formula  space group  case  functional  remark  result  experimental value
orthorhombic KTlInBr3  Imm2, #44  -  revTPSS  doubtful: it includes the strain energy of another functional's geometry  formation energy referenced to the Immm phases of KTl2Br3 and KIn2Br3 0.143 meV atom⁻¹  -
trigonal Sn5Ge4Pb3  P3m1, #156  -  DFT (PBEsol)  without LO-TO splitting  top zone-centre optical mode 231 cm⁻¹  -
tetragonal RuO4  I-42m, #121  at p = 1.5 GPa  PET-MAD-S 1.6+D3(BJ) (machine-learned potential)  -  average volume per atom 14 Å³/atom  -
orthorhombic ordered Mg0.75Cd0.25O  Pmm2, #25  -  DFT (PBEsol)  -  computed band gap 1.0 eV  -
tetragonal CaCo2SiSb  I4mm, #107  -  DFT-LDA  -  computed band gap 0.0 eV  -
SrAgAuAl3  P63/mmc  -  DFT (PBEsol)  -  average volume per atom 20 Å³/atom  -
monoclinic Sb3GaS4Te2  Cm, #8  same cell size and shape as In3GaS4Te2  revTPSS  -  average DOS within approximately ±0.2 eV of the Fermi level 0.149 states/eV per atom  -
tetragonal LaNbO4  I4_1/amd, #141  -  DFT (PBEsol)  -  lowest optical phonon frequency at Γ (imaginary shown as negative) 77.02 cm⁻¹  -
tetragonal NbVRu2  P4/mmm, #123  -  DFT (PBEsol)  -  elastic tensor component C13 230.4 GPa; elastic tensor component C33 303.6 GPa; elastic tensor component C44 71.30 GPa; ν_VRH 0.385; polycrystalline longitudinal sound velocity 5.893 km s⁻¹; polycrystalline transverse sound velocity 2.549 km s⁻¹  -
monoclinic Lu2InSn3O6  C2/m, #12  -3% (010) biaxial strain  SevenNet-l3i5 (machine-learned potential)  -  energy relative to the unstrained structure 21.98 meV atom⁻¹; mean in-plane normal stress in the tension-positive convention -7.545 GPa  -
cubic Hf4Au4InGa3  P-43m, #215  at p = 3 GPa  r2SCAN meta-GGA  -  lowest optical phonon frequency at Γ (imaginary shown as negative) 84.25 cm⁻¹  -
chalcopyrite CuGaSe2  -  +1.5% (110) biaxial strain  HSE06 hybrid DFT  -  average volume per atom 23 Å³/atom  unstrained CuGaSe2 (I-42d): volume 21.76 Å³/atom (293 K, diffraction)
trigonal RbNaTeCl6  P312, #149  same cell size and shape as RbNaTeBr6  DFT-LDA  -  computed band gap 3.1 eV  -
tetragonal SrPtPdGa2  I-4m2, #119  -  PET-OMAD-S (machine-learned potential)  doubtful: it relaxed to a cell whose proportions differ from the given one's by over 8%; without LO-TO splitting  top zone-centre optical mode 209 cm⁻¹  -
rhombohedral BaB2HfO6  R-3, #148  -  mBJ  -  me* 1.80 m_0  -
trigonal In2NP  P3m1, #156  -0.75% (0001) biaxial strain  HSE06 hybrid DFT  -  average volume per atom 20 Å³/atom  -